Simulation summary

| Compound | Space group | Case | Method | Remark | Result | expt. |
|---|---|---|---|---|---|---|
| HfTi3C2N2 | Pm | Nb substituting for Ti (site 3 of 3), 1 in 12 | r2SCAN+SOC | - | density of states within about 0.4 eV of the Fermi energy 0.308 states/eV per atom | - |
| GaSc2PO7 | Cm | - | PBE | doubtful: it includes the strain energy of another functional's geometry | formation energy referenced to the R3m phases of Ga3PO7 and Sc3PO7 4.474 meV per atom | - |
| Cd3ZnTe2Se2 | Cmm2 | neutral Te-on-Zn antisite, 32-atom cell | PBE | - | mean outward NN displacement Δr around the defect 0.281 Å; maximum host-atom displacement 0.611 Å | - |
| YTaC2 | R-3m | (11-20) surface, 6.5 Å film | PET-OMat-S (machine-learned potential) | - | surface formation energy 2.13 J m-2 | - |
| Pb2SeS | - | sheet | PBEsol | doubtful: the cell and its end members may not have kept one structure | mixing energy relative to isostructural PbSe and PbS sheets 10.26 meV per atom | - |
| MoW2S5Te | Cm | - | PBE | doubtful | electron band mass 0.61 m₀ | - |
| TiWAl6 | P4/mmm | - | revPBE | - | density of states within about 0.4 eV of the Fermi energy 0.353 states/eV per atom | - |
| (10-11) Li6TeO6 surface | R-3 | 5.0 Å thick film | HSE06@PBE | - | calculated direct band gap 4.300 eV | - |
| (11-20) NbTiC2 surface | R-3m | 9.3 Å thick film | PBE | - | density of states within about 0.2 eV of the Fermi energy 0.357 states/eV per atom | - |
| RuZrN2 | R-3m | - | PET-OMat-S+D3(BJ) (machine-learned potential) | - | formation energy per atom -0.90 eV atom⁻¹ | - |
| Zn2Li2CaBa | Amm2 | - | WC | doubtful: it includes the strain energy of another functional's geometry | formation energy per atom -0.09 eV atom⁻¹ | - |
| alpha-Sn | Fd-3m | (001) surface, 6.5 Å film, hydrogen-capped | PBEsol | - | electron affinity χ 3.87 eV | - |
| (10-10) PbSn2S3 surface | P-3m1 | 7.2 Å thick film | PBE | - | surface formation energy 0.22 J m-2 | - |
| 2H-SnS2 | P-3m1 | Sb-for-Sn substitution, substituted fraction x = 1/9 | HSE06 | doubtful | calculated maximum gap around the Fermi energy 0.365 eV; net spin magnetization integrated over the cell 1 μB | SnS2 (P-3m1): band gap 2.1 eV (n-type) |
| B20 NiSi | P213 | Ir substituting for Ni, 1 in 16 | optB88-vdW | doubtful: the average over energy may be far from the value at the Fermi level itself, and can even change the other way | density of states within about 0.4 eV of the Fermi energy 0.349 states/eV per atom | - |
| Pb2SnSiGe4 | Amm2 | neutral Pb-on-Si antisite, 32-atom supercell | LDA | - | density of states within about 0.4 eV of the Fermi energy 0.142 states/eV per atom | - |
| (111) Cu3Au-type PtCu3 surface | - | 8.5 Å thick film | PBEsol | - | surface formation energy 1.74 J m-2 | - |
| Cd4Hg4SSeTe6 | Pmm2 | - | MACE-MPA-0+D3(BJ) (machine-learned potential) | - | volume per atom 33.1 Å^3/atom | - |
| (100) ZrNa4CO6 surface | C2 | 14.0 Å thick film | PET-MAD-S 1.6+D3(BJ) (machine-learned potential) | - | surface formation energy 0.71 J m-2 | - |
| Cu2Sb-type MnAlGe | P4/nmm | - | PBEsol | - | density of states within about 0.4 eV of the Fermi energy 0.499 states/eV per atom; spin polarization around the Fermi energy -37.25 %; maximum spin magnetic moment on a single atom 1.748 μB | ordered moment 1.4 μB (powder, for Mn, neutron diffraction) |
| (001) BiS2 surface | C2/m | 4.4 Å thick film | PET-MAD-S 1.6 (machine-learned potential) | - | surface formation energy 0.12 J m-2 | - |
| Ga3Al5Te3Se3S2 | Pm | - | LDA | doubtful: it includes the strain energy of another functional's geometry | formation energy per atom -0.55 eV atom⁻¹ | - |
| CoMnGe2 | P6/mmm | Ir-for-Co substitution, substituted fraction x = 1/9 | PBEsol | - | density of states within about 0.4 eV of the Fermi energy 0.652 states/eV per atom; spin polarization around the Fermi energy 10.49 %; net spin magnetization integrated over the cell 15.27 μB; maximum spin magnetic moment on a single atom 1.857 μB | - |
| (110) cubic AlN surface | F-43m | 9.3 Å thick film | HSE06 | - | calculated direct band gap 4.184 eV | AlN (F-43m): smallest direct gap 5.93 eV (film, spectroscopic ellipsometry) |